Computed values

Q: What does HSE06 give for GaVF₃ (space group Pm3̄m) (+2% (001) biaxial strain)?
A: The volume is 15 Å³ per atom.

Q: What does HSE06 give for MgAg₇ (space group Fmmm)?
A: The volume is 18 Å³ per atom.

Task: estimate the LDA result for C₂₃H₂₅NO₄ (space group P1̄) (under an applied pressure of 2 GPa).
Answer: volume 8 Å³ per atom
Experiment gives C23H25NO4 (P-1) at ambient pressure a volume of 9.66 Å³/atom (173 K, diffraction).

Q: What does SevenNet-0 (machine-learned potential) give for AuBaP (space group P6̄m2) (+0.5% [0001] uniaxial strain)?
A: The volume is 27 Å³ per atom.

Task: estimate the MACE-MPA-0 (machine-learned potential) result for La2NiO4 (space group Cmce) (at 2.5 GPa) (remark: doubtful: it relaxed to a cell whose proportions differ from the given one's by over 8%).
Answer: volume 14 Å³ per atom
As measured, La2NiO4 (Cmce) at ambient pressure has a volume of 13.46 Å³/atom (diffraction).

Q: What does HSE06 give for NiRh₂Mo₃ (space group P6̄m2)?
A: The volume is 14 Å³ per atom.

Task: estimate the r2SCAN result for Pb₂Zn₂GeO₈ (space group C2/m).
Answer: volume 13 Å³ per atom

Task: estimate the PBEsol result for MoNiF₆ (space group R3̄) (+1.2% [0001] uniaxial strain).
Answer: volume 13 Å³ per atom

Q: What does PBEsol give for ordered Sr₀.₅Ca₀.₅Mg₂O₃ (space group C2/m) (+1% (001) biaxial strain)?
A: The volume is 12 Å³ per atom.

Q: What does SevenNet-l3i5 (machine-learned potential) give for Mg3Y2CuAu (space group C2) (Amm2 order)?
A: The volume is 24 Å³ per atom.

Q: What does PBEsol give for ordered BaSn₀.₅Ge₀.₅O₃ (space group P4/mmm)?
A: The volume is 13 Å³ per atom.

Q: What does PBEsol give for Sn₄Co₆ZrSi₂ (space group P6̄m2)?
A: The volume is 14 Å³ per atom.

Q: What does r2SCAN give for D019 SnTi₃ (space group P6₃/mmc) (+2% (0001) biaxial strain)?
A: The volume is 18 Å³ per atom.

Task: estimate the r2SCAN+D3(BJ) result for SeO₂ (space group Pmc2₁) (+1% (010) biaxial strain).
Answer: volume 14 Å³ per atom
Experiment gives unstrained SeO2 (P42/mbc) a volume of 14.58 Å³/atom (139 K, diffraction).

Q: What does r2SCAN+rVV10 give for SnHfSe₄ (space group P3̄m1)?
A: The volume is 26 Å³ per atom.

Task: estimate the WC result for Y3GaO (space group Pm-3m).
Answer: volume 20 Å³ per atom

Q: What does SCAN+rVV10 give for Cd3Zn3S2Te4 (space group P3m1)?
A: The volume is 28 Å³ per atom.

Q: What does HSE06 give for Rh₅Pd₃Mo (space group Imm2)?
A: The volume is 14 Å³ per atom.

Task: estimate the r2SCAN result for Cu2GaAlO4 (space group P-3m1).
Answer: volume 10 Å³ per atom

Task: estimate the PBEsol result for Mg₆Te₅Se (space group C2/m) (-3.6% [010] uniaxial strain).
Answer: volume 24 Å³ per atom

Task: estimate the rMS-RPBEl result for tetragonal Pt₂Si (+1% [110] uniaxial strain).
Answer: volume 15 Å³ per atom
When unstrained Pt2Si (I4/mmm) is measured, the volume is 15.49 Å³/atom (diffraction).

Q: What does PBEsol give for VNbB₂ (space group P2₁/m) (P21/m atomic arrangement with 40% mixed pairs)?
A: The volume is 10 Å³ per atom.

Q: What does r2SCAN+D3(BJ) give for CS2 (space group Pbcn)?
A: The volume is 26 Å³ per atom.

Q: What does PBEsol give for ZnCu₂Ca₂O₂S₂ (space group I4/mmm) (+1.5% (100) biaxial strain)?
A: The volume is 14 Å³ per atom.

Task: estimate the r2SCAN result for Mn₂PbF₆ (space group P3̄1m).
Answer: volume 15 Å³ per atom

Q: What does PBEsol give for Au2Cu (space group Cmcm) (+2% biaxial strain in the (001) plane)?
A: The volume is 15 Å³ per atom.

Q: What does PBEsol give for Cs2KWBrCl5 (space group I4mm)?
A: The volume is 31 Å³ per atom.

Q: What does PET-OMAD-S+D3(BJ) (machine-learned potential) give for CBr₄ (space group I4̄2m) (under an applied pressure of 1 GPa)?
A: The volume is 25 Å³ per atom.
As measured, CBr4 (C2/c) at ambient pressure has a volume of 31.88 Å³/atom (diffraction).

Q: What does PBEsol give for Ni₄PtCoMn₄ (space group P4/m) (+3% (001) biaxial strain) (remark: not the ground state)?
A: The volume is 12 Å³ per atom.

Task: estimate the PET-OMat-S (machine-learned potential) result for Ag₃Pt (space group Pm3̄m).
Answer: volume 17 Å³ per atom

Task: estimate the r2SCAN result for Ga₅N₃Se₃ (space group Pmm2).
Answer: volume 16 Å³ per atom

Q: What does WC give for InAg₆Ba₂ (space group P3̄m1)?
A: The volume is 24 Å³ per atom.